Calculations on NiRu2HfGe2 (P-4m2, no. 115) with r2SCAN yield a density of states within about 0.2 eV of the Fermi energy of 0.356 states/eV per atom.

With HSE06+D3(BJ), we obtain for 1T-silicon ditelluride (+3% uniaxial strain along [11-20], other dimensions held) (remark: doubtful: the k-mesh, or the interpolation on it, may be too coarse) a density of states within about 0.2 eV of the Fermi energy of 0.331 states/eV per atom and a mean Fermi speed of 4.723 10⁵ m/s.

Calculations on Pd4PtFeMn4 (P4mm, no. 99) with PBEsol (remark: not the ground state) yield a density of states within about 0.2 eV of the Fermi energy of 0.547 states/eV per atom, an electron spin polarization in an energy window around EF of -11.31 %, a GH of 63.14 GPa, an isotropic Young's modulus in the Voigt–Reuss–Hill (VRH) scheme of 168.4 GPa, a single-crystal elastic constant C11 of 234.9 GPa and a single-crystal elastic constant C12 of 109.6 GPa.

With r2SCAN, we obtain for In4Sc5Ge (P4/mmm, no. 123) (-1.5% biaxial strain in the (110) plane) a density of states within about 0.2 eV of the Fermi energy of 0.930 states/eV per atom, an E_strained − E_unstrained of 4.512 meV atom⁻¹ and a half-trace of the in-plane stress tensor (compression negative) of -2.319 GPa.

With r2SCAN, we obtain for NiCuCs2Cl6 (P-3m1, no. 164) a density of states within about 0.2 eV of the Fermi energy of 0.518 states/eV per atom and a maximum site-projected spin moment of 1.582 Bohr magnetons.

With r2SCAN+SOC, we obtain for Al5Cu2Ni2Rh (P4mm, no. 99) (-0.5% biaxial strain in the (001) plane) a density of states within about 0.2 eV of the Fermi energy of 0.325 states/eV per atom, an E_strained − E_unstrained of 0.284 meV atom⁻¹ and a half-trace of the in-plane stress tensor (compression negative) of -0.936 GPa.

With HSEsol+SOC, we obtain for Bi2FeNb6 (P-62m, no. 189) (-4.5% biaxial strain in the (11-20) plane, other dimensions held) a density of states within about 0.2 eV of the Fermi energy of 0.509 states/eV per atom.

With LDA, we obtain for AlRu2Nb (P4/mmm, no. 123) (-1.5% biaxial strain in the (100) plane, other dimensions held) a density of states within about 0.2 eV of the Fermi energy of 0.310 states/eV per atom and a mean Fermi speed of 4.594 10⁵ m/s.

Calculations on Bi3Ga3Au4 (P3m1, no. 156) with HISS yield a density of states within about 0.2 eV of the Fermi energy of 0.323 states/eV per atom.

With LDA, we obtain for WTaSi (P-62m, no. 189) a density of states within about 0.2 eV of the Fermi energy of 0.350 states/eV per atom.

Calculations on CsTaBr3 (P63/mmc) (on the lattice of CsTaCl3) with HSE06 (remark: doubtful: the k-mesh, or the interpolation on it, may be too coarse) yield a density of states within about 0.2 eV of the Fermi energy of 0.138 states/eV per atom.

With HSE06, we obtain for Cu2GeSTe2 (Imm2, no. 44) (+1.5% shear strain between [100] and [010]) a density of states within about 0.2 eV of the Fermi energy of 0.127 states/eV per atom, an E_strained − E_unstrained of 0.326 meV atom⁻¹ and a σ_shear of 0.292 GPa.

With PBEsol, we obtain for Cu2Ag2Ni3 (I4mm, no. 107) a density of states within about 0.2 eV of the Fermi energy of 0.938 states/eV per atom, an electron spin polarization in an energy window around EF of -40.57 % and a maximum site-projected spin moment of 0.421 Bohr magnetons.

Calculations on Bi3Al3Pd (I4mm, no. 107) with OFR2 (remark: doubtful) yield a density of states within about 0.2 eV of the Fermi energy of 0.529 states/eV per atom.

Calculations on CdPtIr5La2 (Cm, no. 8) (at 10 GPa) with r2SCAN yield a density of states within about 0.2 eV of the Fermi energy of 0.821 states/eV per atom.

Calculations on SnTa3Ge5 (C2, no. 5) with HISS+SOC yield a density of states within about 0.2 eV of the Fermi energy of 0.294 states/eV per atom.

Calculations on Ni4Co (I4/m, no. 87) with HSE06 yield a density of states within about 0.2 eV of the Fermi energy of 0.283 states/eV per atom, an electron spin polarization in an energy window around EF of -32.91 % and a maximum site-projected spin moment of 2.132 Bohr magnetons.

With HSE06, we obtain for Sn6PdCu (R-3, no. 148) (on the lattice of CuAuSn6) a density of states within about 0.2 eV of the Fermi energy of 0.284 states/eV per atom.

Calculations on AlInB2P4 (P3m1, no. 156) (-1.5% biaxial strain in the (0001) plane) with PBEsol yield a density of states within about 0.2 eV of the Fermi energy of 0.187 states/eV per atom, an E_strained − E_unstrained of 4.718 meV atom⁻¹ and a half-trace of the in-plane stress tensor (compression negative) of -3.030 GPa.

With r2SCAN, we obtain for ordered Sr2.5Ca0.5Cd2 (P4/mmm, no. 123) (+2% biaxial strain in the (001) plane, other dimensions held) a density of states within about 0.2 eV of the Fermi energy of 0.825 states/eV per atom, an E_strained − E_unstrained of 4.003 meV atom⁻¹ and a half-trace of the in-plane stress tensor (compression negative) of 1.041 GPa.

Calculations on FeSn2 (I4/mcm) (-1.6% biaxial strain in the (001) plane) with WC yield a density of states within about 0.2 eV of the Fermi energy of 0.527 states/eV per atom, an electron spin polarization in an energy window around EF of -28.10 %, a maximum site-projected spin moment of 1.550 Bohr magnetons, an E_strained − E_unstrained of 6.293 meV atom⁻¹ and a half-trace of the in-plane stress tensor (compression negative) of -3.545 GPa. In the lab, unstrained FeSn2 (I4/mcm) shows an ordered moment of 1.7 μB (for Fe, at 5 K).

With PBEsol+D3(BJ), we obtain for AsSeO (I4/mmm, no. 139) a density of states within about 0.2 eV of the Fermi energy of 0.116 states/eV per atom.

Calculations on Nb5Ni2 (I4/mmm) (at 16 GPa) with r2SCAN+rVV10 yield a density of states within about 0.2 eV of the Fermi energy of 0.901 states/eV per atom.

Calculations on Ni3O4 (Cmmm, no. 65) (+3% biaxial strain in the (001) plane, other dimensions held) with PBEsol yield a density of states within about 0.2 eV of the Fermi energy of 0.662 states/eV per atom, an E_strained − E_unstrained of 16.36 meV atom⁻¹ and a half-trace of the in-plane stress tensor (compression negative) of 9.310 GPa.